OII-hafnium dioxide, substitutional Si on the Hf site, 1 in 16 by HSE -> calculated largest gap near EF 5.049 eV, calculated occupied-unoccupied gap 5.049 eV [experiment: undoped HfO2 (phase not stated): band gap = 6.0 eV]
(100) tetragonal InLaO surface [P4/nmm], 8.1 Å film by GAM (remark: doubtful) -> electronic density of states near the Fermi level (within about 0.2 eV) 0.650 states/eV per atom
triclinic Ta₄PtSnTe₁₂ [P-1] by vdW-DF-C09 (remark: doubtful: it includes the strain energy of another functional's geometry) -> formation energy -0.25 eV/atom
(110) tetragonal In₂SbTe surface [P4/mmm], 12.2 Å film by GGA-PBEsol -> electronic density of states near the Fermi level (within about 0.2 eV) 0.370 states/eV per atom
monoclinic NiPt₄Ti₅Ge₅ [Cm], neutral Ni on the Ge site (site 1 of 5), 45-atom cell, from the pure elements by GGA-PBEsol -> formation energy E_f 3.25 eV
tetragonal AuZr₈ [I4/mmm] by r²SCAN -> calculated Eg 0.00 eV
hexagonal BiGa₅Sr₅ [P-6m2], neutral missing Sr atom (5-fold site), 33-atom cell, from the pure elements by r2SCAN+SOC (remark: doubtful: it includes the strain energy of another functional's geometry) -> formation energy E_f 1.46 eV
KMnF2Cl2 [C2/m], neutral K vacancy, 24-atom cell by GGA-PBEsol (remark: not the ground state) -> total magnetic moment per cell 15 μ_B, maximum atom-resolved spin moment 3.125 μ_B
cubic GaCo₂Nb [Fm-3m] by GGA-PBEsol -> mean atomic volume 12.7 Å^3/atom [experiment: volume = 13.17 Å³/atom (diffraction)]
Mg2ZnCdS3Se [Amm2] by GGA-PBEsol -> conduction-band effective mass 0.19 mₑ
Ba3CaRu2O9 [P-3m1], Fe substituting for Ru, 16.7% Fe by GGA-PBEsol -> electronic density of states near the Fermi level (within about 0.4 eV) 0.254 states/eV per atom, total magnetic moment per cell 0.000 μ_B, maximum atom-resolved spin moment 2.026 μ_B
monoclinic CrMoP₄ [Cm] by GGA-PBEsol -> formation energy -0.58 eV/atom
tetragonal cobalt distannide [I4/mcm], substitutional Ni on the Sn site, 25% Ni by HSE03 -> electronic density of states near the Fermi level (within about 0.4 eV) 0.386 states/eV per atom
(100) tetragonal Ir₂BaAs₂ surface [I4/mmm], 8.1 Å film by GGA-PBEsol -> electronic density of states near the Fermi level (within about 0.2 eV) 0.333 states/eV per atom
RbNaHg2Br6 [R-3] by GGA-PBEsol -> mean atomic volume 36.3 Å^3/atom
(010) orthorhombic Ni₄PtCo₂ surface [Imm2], 8.7 Å film by r2SCAN-L (remark: doubtful: it includes the strain energy of another functional's geometry) -> surface energy 2.23 J/m^2